ZnO (space group P3m1), (0001) plane strained biaxially by +2.4% | PBEsol | calculated band gap 0.6 eV [measured: unstrained ZnO (adamantine, P63mc): band gap = 3.3 eV (300 K)]
Ga2PAs (space group P-3m1) | HSE06 | calculated band gap 0.0 eV [measured: Ga2PAs (alloy, F-43m): band gap = 2.0 eV (300 K)]
Ti3S3Se2Te (space group P3m1), on the lattice of Hf3S3Se2Te | r²SCAN+D3(BJ) | calculated band gap 0.0 eV
CeLi2In (space group P4/mmm), ordering with P4/mmm symmetry, 67% of pairs unlike | MS-PBEl | calculated band gap 0.0 eV
PbCdSe2 (space group P3m1) | HSE06@PBE | calculated band gap 1.5 eV
SrPdBr6 (space group R-3) | HSE06 | calculated band gap 1.9 eV
RuIn3 (space group P42/mnm), (110) plane strained biaxially by +1% | HSE06 | calculated band gap 0.6 eV
Gd2Si2O7 (space group C2/m) | HSE12 | calculated band gap 6.8 eV
Zr3AlO (space group Cmcm), +1.5% biaxial strain in the (001) plane, other dimensions held | HSE06 | calculated band gap 0.0 eV
BiSb3S3 (space group R-3m), (0001) plane strained biaxially by +1% | HSE06+D3(BJ) | calculated band gap 0.0 eV
TiMoPt4Ag2 (space group P-4m2), fixed TiMoCo4Ag2 cell | HSE06 | calculated band gap 0.0 eV
NaSnF2Br (space group P21/m), on the lattice of NaSnF2Cl | r²SCANh | calculated band gap 4.0 eV
C6H10S2 (space group P21/c), -0.75% biaxial strain in the (001) plane | HISS | calculated band gap 5.3 eV
MoAs2 (space group C2/m), (010) plane strained biaxially by +1% | PBEsol | calculated band gap 0.0 eV [measured: unstrained MoAs2 (C2/m): band gap = 0 eV (a metal, no gap)]
Hg2Zn3Se3Te2 (space group R3m) | M06 | calculated band gap 0.6 eV
Co2MnAl4 (space group I4mm) | r²SCAN+rVV10 (remark: not the ground state; doubtful) | calculated band gap 0.0 eV
NaLuTe2 (space group R-3m) | PBEsol | calculated band gap 1.1 eV
Ir4P4Se3S (space group R3) | PBEsol | calculated band gap 1.3 eV
TiNi6As (space group P4/mmm) | HSE06 | calculated band gap 0.0 eV
Hf3ZrO8 (space group P-4m2) | HSE06 | calculated band gap 6.1 eV
CaMg2CdTe3Se (space group Cmcm) | HSE06 | calculated band gap 0.7 eV
beta-KrF2, under an applied pressure of 4 GPa | r²SCAN+rVV10 | calculated band gap 3.0 eV
TaMoIr2Co4 (space group Cmmm), [001] axis strained uniaxially by +0.75% | PBEsol | calculated band gap 0.0 eV
SbCl5 (space group P63/mmc), under an applied pressure of 1.5 GPa | DD-RSH-CAM | calculated band gap 4.4 eV